Computed values

| Compound | Symmetry | Theory | Result | expt. |
|---|---|---|---|---|
| KCe₂CuS₄ | No. 63 | HSE06 | theoretical Eg (direct) 2.10 eV | - |
| kyawthuite (BiSbO4) | C2/c | r2SCAN | minimum Sb–O interatomic distance 1.96 Å; minimum Bi–O interatomic distance 2.27 Å | - |
| K₂TlPaF₈ | No. 119 | r2SCAN shifted to the HSE06 gap | photon energy hν at the 1 per micron onset of direct absorption 4.54 eV; theoretical excess of the optical onset over the energy gap 0.04 eV; photon energy hν at the 10 per micron onset of direct absorption 4.57 eV; α_direct at λ = 589 nm 0.00 per μm; theoretical maximum power conversion efficiency of a 0.5 μm thick solar cell from direct absorption 0.0 % | - |
| Sc₁₁Ag₄Al₉ | No. 65 | r2SCAN | Ag-site Vzz 5.21 ×10²¹ V/m²; EFG asymmetry parameter η at the Ag site 0.89 | - |
| CsScVF₆ | No. 74 | r2SCAN+U | Cs-site Vzz -1.58 ×10²¹ V/m²; EFG asymmetry parameter η at the Cs site 0.88; Cs quadrupolar coupling constant CQ (absolute value) 0.131 MHz; position of the highest-frequency peak in the cesium NQR spectrum 0.026 MHz; Sc-site Vzz 2.63 ×10²¹ V/m²; EFG asymmetry parameter η at the Sc site 0.37 | - |
| LaI₂Br | No. 63 | r2SCAN+rVV10 | La 5d PDOS per atom integrated over occupied states 1.7; La 4f PDOS per atom integrated over occupied states 0.2; centre of gravity of the occupied La 4f states with respect to the top of the valence band -1.41 eV; I 5p PDOS per atom integrated over occupied states 5.3; centre of gravity of the occupied I 5p states with respect to the top of the valence band -1.65 eV; Br 4p PDOS per atom integrated over occupied states 5.4 | - |
| NiTeSe | No. 8 | r2SCAN+rVV10 | average QTAIM charge of Ni 0.27 e; average QTAIM charge of Te 0.03 e; average QTAIM charge of Se -0.30 e | - |
| GdTeBr | No. 59 | r2SCAN+rVV10 | average spin moment per Gd atom including induced moments 7 Bohr magnetons | - |
| Y2PdPt3Si4 | P-4m2 | r2SCAN | intraband plasma frequency 4.81 eV; Fermi velocity vF (rms) 5.87 ×10⁵ m/s; ρλ 13.2 ×10⁻¹⁶ Ω m²; lowest plasma frequency ωp 3.66 eV; maximum Drude plasma frequency 5.29 eV; figure of merit ρλ along the optimal transport axis 11.0 ×10⁻¹⁶ Ω m² | - |
| Fe₂IrPt | No. 139 | r2SCAN | volume-specific absorption cross-section σ_abs/V of a small sphere in H₂O (400–700 nm) 7.5 μm²/μm³; volume-specific absorption cross-section σ_abs/V of a small sphere in H₂O (700–1350 nm) 2.8 μm²/μm³ | - |
| CsUO₃Br | No. 11 | r2SCAN+rVV10 | hole effective mass along b 2.7 m₀; hole effective mass at 9° from [101̄] 21 m₀; effective mass of holes in the [101] direction 33 m₀ | - |
| Ti8Al | I4/mmm | r2SCAN | formation energy per atom -0.08 eV per atom | - |
| phosphorus trichloride (PCl₃) | No. 62 | r2SCAN+rVV10 | bulk modulus B0 9 GPa | - |
| K₃AuS₂ | No. 167 | HSE06 | theoretical Eg (direct) 3.65 eV; theoretical band gap with SOC 3.51 eV; theoretical Eg^dir (with SOC) 3.56 eV | - |
| CsNaTiO₃ | No. 63 | r2SCAN shifted to the HSE06 gap | photon energy hν at the 1 per micron onset of direct absorption 5.28 eV; theoretical excess of the optical onset over the energy gap 0.11 eV; photon energy hν at the 10 per micron onset of direct absorption 5.55 eV; α_direct at λ = 589 nm 0.00 per μm; theoretical maximum power conversion efficiency of a 0.5 μm thick solar cell from direct absorption 0.0 % | - |
| V₆O₇F₅ | No. 1 | r2SCAN+U shifted to the HSE06 gap | theoretical excess of the optical onset over the energy gap 0.13 eV; photon energy hν at the 10 per micron onset of direct absorption 1.81 eV; α_direct at λ = 589 nm 23 per μm; theoretical maximum power conversion efficiency of a 0.5 μm thick solar cell from direct absorption 26.3 % | - |
| RbPdRu2O8 | C2/m | r2SCAN | effective mass of holes in the a direction 1.1 m₀; hole effective mass along b 1.5 m₀; hole effective mass perpendicular to the ab plane 46 m₀ | - |
| Sr₂Zn₃Ga₅ | No. 72 | r2SCAN | atomic volume 20.2 Å³ per atom | - |
| Pr₂MgPtO₆ | No. 14 | r2SCAN | electron density-of-states effective mass 3.2 m₀; effective density of states for electrons at T = 300 K 1.4e+20 cm^-3; energy of the next conduction band above the lowest one 0.00 eV; effective mass of holes 2.2 m₀; mh* (DOS) 3.6 m₀; 300 K effective density of valence-band states NV 1.7e+20 cm^-3 | - |
| Ag₂CuPtO₄ | No. 10 | r2SCAN | electron effective mass 0.73 m₀ | - |
| FePt₃Cu₂ | No. 65 | r2SCAN | minimum Fe–Pt interatomic distance 2.61 Å; minimum Pt–Cu interatomic distance 2.63 Å | - |
| SrCoRhGe2 | I-4m2 | r2SCAN | bulk modulus B0 79 GPa | - |
| K₂CuP₂O₇ | No. 62 | r2SCAN+U | K 3p PDOS per atom integrated over occupied states 6.0; centre of gravity of the occupied K 3p states with respect to the top of the valence band -11.01 eV; Cu 3d PDOS per atom integrated over occupied states 9.2; centre of gravity of the occupied Cu 3d states with respect to the top of the valence band -3.18 eV; P 3p PDOS per atom integrated over occupied states 1.1; centre of gravity of the occupied P 3p states with respect to the top of the valence band -5.09 eV | - |
| gallium phosphate (GaPO₄) | No. 4 | r2SCAN | theoretical Eg 5.40 eV | GaPO4 (P3121): band gap 7.1 eV |